Simulation summary

Compound	Space group	Case	expt.	Method	Remark	Result
FeCo2NiB2	Cm	-	-	DFT (PBEsol)	-	magnetic moment 0.67 μB per atom
Ru2PtPd2Ni3	Pmm2	-	-	PET-OMat-S (machine-learned potential)	without LO-TO splitting	highest phonon wavenumber at q = 0 (without LO–TO splitting) 226 cm^-1
BiSbSeTe2	-	ultrathin sheet	-	DFT (PBE)	-	ionization energy 5.20 eV
BaCuPbO4	I4mm	+2.25% equibiaxial strain in (100), other strain components zero	-	DFT-LDA	-	average DOS within approximately ±0.2 eV of the Fermi level 0.461 states/eV per atom
HfTi7Si8	Cm	uniaxial [010] strain of -2.4%	-	DFT (PBE)	-	average DOS within approximately ±0.4 eV of the Fermi level 0.410 states/eV per atom
Al2NP	R3m	+3% equibiaxial strain in (0001), other strain components zero	-	DFT (PBEsol)	-	ΔE vs. the undeformed cell 18.90 meV atom⁻¹; mean in-plane normal stress in the tension-positive convention 6.654 GPa
SeVO4F	C2/c	-	-	r2SCAN meta-GGA	-	largest atomic spin magnetic moment 1.840 μB
AsTaO4	Cmmm	-	-	DFT (PBEsol)	-	cell volume per atom 12.0 Å^3/atom
NiAs-type CrSb	-	starting from the orthorhombic Pnma phase	volume 19.88 Å³/atom (diffraction)	DFT (PBE)	-	cell volume per atom 20.5 Å^3/atom
CdMnCl4	-	sheet	-	PW91	-	magnetic moment 0.83 μB per atom
PtAgCu4	Pm	-0.5% biaxial strain in the (001) plane	-	DFT (PBEsol)	-	average DOS within approximately ±0.2 eV of the Fermi level 0.291 states/eV per atom; ΔE vs. the undeformed cell 0.795 meV atom⁻¹; mean in-plane normal stress in the tension-positive convention -1.669 GPa
As	Pm-3m	-	As (R-3m): bulk modulus 63.1 GPa (298 K)	PET-MAD-S 1.6 (machine-learned potential)	-	B_0 73 GPa
Al2O3	Pna21	-1% biaxial strain in the (001) plane	-	DFT (PBEsol)	-	hole conductivity effective mass (directional harmonic mean) 2.943 m₀; ΔE vs. the undeformed cell 2.461 meV atom⁻¹; mean in-plane normal stress in the tension-positive convention -4.362 GPa
LiPbTiH6	F-43m	-2% (001) biaxial strain	-	DFT (PBE)	-	cell volume per atom 11.3 Å^3/atom
CoNiSn2	Pnnm	-	-	PET-OMat-S (machine-learned potential)	-	enthalpy of formation -0.14 eV atom⁻¹
CrAl5	P6_322	+1.5% equibiaxial strain in (0001), other strain components zero	-	DFT (PBE)	-	calculated VBM–CBM gap 0.00 eV
CoNi2Cu	Cmmm	-	-	r²SCAN+rVV10	-	average DOS within approximately ±0.2 eV of the Fermi level 0.820 states/eV per atom; average electron speed at the Fermi level 3.432 10⁵ m/s; spin polarization ratio near the Fermi energy -63.96 %; largest atomic spin magnetic moment 2.039 μB
Ti4PtNi3Si4	Pm	-	-	MACE-MPA-0 (machine-learned potential)	without LO-TO splitting	highest phonon wavenumber at q = 0 (without LO–TO splitting) 378 cm^-1
orthorhombic ZnSiN2	Pna2_1	+6.75% shear, axes [010] and [001]	-	DFT (PBE)	-	average nearest-neighbor distance 1.826 Å; minimum first-shell distance around N 1.733 Å; first-shell N bond distance (max.) 1.774 Å
tetragonal perovskite PbVO3	-	-	-	DFT (PBE)	-	magnetic moment 0.00 μB per atom
In3Ga2Sb5	Cm	-	-	r2SCAN meta-GGA	-	enthalpy of formation -0.23 eV atom⁻¹
wurtzite LiBr	P6_3mc	uniaxial [1-100] strain of -1.5%	-	DFT (PBEsol)	-	ΔE vs. the undeformed cell 0.310 meV atom⁻¹; σ (uniaxial, tension positive) -0.238 GPa
In2PAs	P-4m2	-	-	PET-MAD-S 1.6 (machine-learned potential)	-	cell volume per atom 27.0 Å^3/atom
BaMo6S8	R-3	-1.5% equibiaxial strain in (0001), other strain components zero	-	r2SCAN meta-GGA	-	average DOS within approximately ±0.4 eV of the Fermi level 0.475 states/eV per atom; ΔE vs. the undeformed cell 3.826 meV atom⁻¹; mean in-plane normal stress in the tension-positive convention -2.138 GPa